First-principles data

1. PtZrVTe6 (Cm, No. 8): HSE (remark: doubtful: it includes the strain energy of another functional's geometry) enthalpy of formation -0.67 eV per atom
2. BaCd4GeSi2 (P4/mmm, No. 123): GGA-PBEsol (remark: without LO-TO splitting) ω_max(Γ) 377 1/cm
3. MgYNO (Pca2_1, No. 29), with the lattice vectors of MgLaNO: DSH theoretical smallest direct gap 3.770 eV
4. Ba2Au2Zn (C2/m, No. 12), +1.6% equibiaxial strain in (001): WC N(E) within ~0.2 eV of E_F 0.638 states/eV per atom
5. MgCdZnSe3 (P6_3mc, No. 186): GGA-PBEsol bulk modulus 54 GPa
6. Cs2ZrI3Cl3 (Fmm2, No. 42): r2SCAN+rVV10 theoretical band gap 2.29 eV
7. CaLa2O4 (Fd-3m, No. 227): GGA-PBEsol wavenumber of the lowest-lying optical phonon at the Brillouin zone centre (negative if imaginary) 47.89 1/cm, relative permittivity ε_r (electronic contribution, averaged over directions) 3.929, zero-frequency electronic refractive index (directional average) 1.982, Δn (n_e − n_o) 0.000
8. C6H8N2O2 (P2_1/c, No. 14), at a pressure of 8 GPa: HSE06+D3(BJ) effective mass of electrons 1.92 m₀
9. AgCu8 (R-3): EAM (force field) Debye characteristic temperature from elastic data 220.1 K
10. Al4SnC2Se (P-6m2, No. 187), with the lattice vectors of Sc4SnC2Se: GGA-PBEsol N(E) within ~0.2 eV of E_F 0.203 states/eV per atom
11. AgCuCoSn (Pmmm, No. 47), strained +1.5% in shear between [010] and [100]: PET-OMAD-S (machine-learned potential) E(ε) − E(0) 0.849 meV atom⁻¹, shear stress 1.250 GPa
12. CaMnCl4 (P2/m, No. 10): rev-vdW-DF2 G_Hill 10.65 GPa, modulus of elasticity (Hill average) 27.16 GPa, largest local spin magnetic moment μ_spin 4.437 Bohr magnetons, isotropic Poisson ratio (VRH) 0.275
13. AgGaS2 (silver gallium disulfide) (P3m1, No. 156): AFQMC cohesive energy per atom 3.483 eV per atom
14. Cu2GeAs2 (I-42d, No. 122): PET-OMAD-S (machine-learned potential) mean atomic volume 18.4 Å³/atom
15. PtFePdNi (P2/m, No. 10): r²SCAN isotropic Poisson ratio (VRH) 0.316, longitudinal sound speed in the polycrystalline material 5.005 km s⁻¹, transverse elastic wave velocity in the polycrystal 2.598 km s⁻¹, Debye characteristic temperature from elastic data 363.5 K
16. Si2GeC3 (Cm, No. 8): GAM (remark: doubtful: it includes the strain energy of another functional's geometry) configurational energy relative to the ordered Cm structure containing 50% unlike pairs 11.92 meV atom⁻¹
17. Zn2SSe (Cm, No. 8), ordered, space group Cm, 44% unlike pairs: r²SCAN cell parameter a 20.31 Å, unit-cell edge length b 3.907 Å, unit-cell edge length c 6.766 Å, density 4.758 g/cc, ⟨d_NN⟩ 2.369 Å, conventional-cell β 109.5 degrees
18. WSSe (Pm, No. 6): r²SCAN theoretical band gap 1.02 eV; vs experiment: WSSe (P3m1): optical gap 1.84 eV (film, 1 layer, photoluminescence band centre)
19. ε-triiron nitride, parallel spins: PBEsol+SOC net magnetization 1.43 μ_B/atom; vs experiment: Fe3N (P6322): saturation moment per atom 1.5 μB (spontaneous magnetisation)
20. In2B2N3As (P3m1, No. 156): HSE (remark: doubtful) N(E) within ~0.2 eV of E_F 0.287 states/eV per atom
21. Pt3Al (Pm-3m, No. 221), -0.8% equibiaxial strain in (110): LAK N(E) within ~0.2 eV of E_F 0.670 states/eV per atom, ⟨v_F⟩ 3.921 10⁵ m/s, E(ε) − E(0) 2.195 meV atom⁻¹, mean in-plane stress σ_∥ (positive = tensile) -2.874 GPa
22. CaPdO3 (P6_3/mmc, No. 194), at a pressure of 4 GPa: r²SCAN effective mass of electrons 0.88 m₀
23. Ti2C (dititanium carbide) (P-3m1, No. 164): vdW-DF3-opt2 theoretical band gap 0.00 eV
24. Na2AgTlF6 (R3): HSE effective mass of electrons 0.60 m₀